Calculated properties

At the PBEsol level, palmierite-type O8Sr3V2 (-1.2% [0001] uniaxial strain) (remark: without LO-TO splitting) shows a maximum zone-center phonon frequency (no LO-TO splitting) of 903 cm-1. At the PBEsol level, AlBN2 (P3m1, #156) (under 20 GPa) shows a calculated energy band gap of 3.69 eV. According to PET-OMAD-S (machine-learned potential), Zr2PtNi (Amm2) (-1.5% biaxial strain in the (001) plane) has a volume per atom of 17.3 Å³ per atom. At the r2SCAN level, Ag2PbS4Zn (I-42m, #121) (ε_biax = +2.4% in the (100) plane) (remark: doubtful) shows an electronic density of states near the Fermi level (within about 0.2 eV) of 0.178 states/eV per atom. At the PBEsol level, anti-CdCl2-type Cs2O (ε_biax = +2% in the (0001) plane, all other strains zero) shows a low-frequency dielectric constant of 11.8. At the r2SCAN level, Ag14Co2O9 (P-3, #147) shows a magnetic moment per atom of 0.30 Bohr magnetons per atom. According to PBEsol, As2CrKO7 (C2, #5) (ε_biax = -4.5% in the (001) plane, all other strains zero) has a magnetic moment per atom of 0.27 Bohr magnetons per atom. When Fe (Im-3m) is measured, the volume is 11.78 Å³/atom (diffraction). According to PBE, Fe (Fm-3m, #225) (remark: doubtful) has a volume per atom of 10.3 Å³ per atom. At the PBE+D3 level, ordered Cd0.5Zn0.5Te (P3m1, #156) shows a calculated smallest direct gap of 0.728 eV. According to HSE06@PBE, Ge2N4Sn (Pm, #6) has a calculated smallest direct gap of 2.107 eV. According to r2SCAN+D3(BJ), B5InN3P3 (P3m1, #156) has a unit cell dimension a of 2.815 Å, a c-axis length of 17.61 Å, a D_calc of 4.174 g/cm3 and a mean nearest-neighbour (NN) spacing of 1.763 Å. In experiments on La2O6Te (P212121), the optical gap is 4.3 eV (roughly, at an unstated temperature, from a diffuse-reflectance Tauc plot, on a powder). According to r2SCAN, La2O6Te (R-3, #148) has a calculated smallest direct gap of 4.734 eV. At the LDA level, an isolated sheet of HfNbSSeTe2 (in-plane uniaxial ε = +2.4%, ⊥ shortest lattice translation) (remark: doubtful) shows an electronic density of states near the Fermi level (within about 0.2 eV) of 0.632 states/eV per atom. When O3PbTi (P4mm) is measured, the highest zone-centre phonon is 626.8 cm⁻¹ (tetragonal perovskite, ceramic, 300 K, unpolarised Raman). According to PBEsol, tetragonal O3PbTi (P4mm, #99) (remark: without LO-TO splitting) has a maximum zone-center phonon frequency (no LO-TO splitting) of 653 cm-1. At the PW91 level, BC2O (P2221, #17) shows a total density of states (TDOS) at E_F of 0.322 states/eV per atom. According to LDA, HfN2W (P-6m2, #187) (under 4 GPa) has an electronic density of states near the Fermi level (within about 0.2 eV) of 0.254 states/eV per atom and an average v_F of 2.905 10⁵ m/s. According to PBEsol, In3La (Pm-3m, #221) has a compression modulus of 59 GPa. According to PBEsol, Ga4InP4Sb (R3m, #160) (-1% [0001] uniaxial strain) has a volume per atom of 22.6 Å³ per atom. At the PBE+U level, C5Gd4Ni2Pt (C2/m, #12) shows a largest on-site spin moment of 6.930 μB. When GaS (P63/mmc) is measured, the highest zone-centre phonon is 360 cm⁻¹ (hexagonal layered, 300 K, Raman spectroscopy). According to PET-OMAD-S+D3(BJ) (machine-learned potential), β-GaS (P63/mmc) (remark: without LO-TO splitting) has a maximum zone-center phonon frequency (no LO-TO splitting) of 367 cm-1. According to PBE, Al2O6ScY (P-3m1, #164) (ε_biax = -3% in the (0001) plane) has a hole effective mass (harmonic mean over directions) of 1.224 m_0, an elastic strain energy of 18.12 meV per atom and an average in-plane stress (tensile positive) of -8.880 GPa. According to HSE06@PBE, Al2O4Zn spinel (Fd-3m, #227) (+2.25% strain along the [111] axis, no transverse cell relaxation) has a calculated smallest direct gap of 5.644 eV. At the PET-OMAD-S (machine-learned potential) level, Al2BN3 (P63mc, #186) shows a volume per atom of 9.0 Å³ per atom. At the PET-OMAD-S (machine-learned potential) level, LiMoSe2 (R-3m, #166) shows a compression modulus of 65 GPa.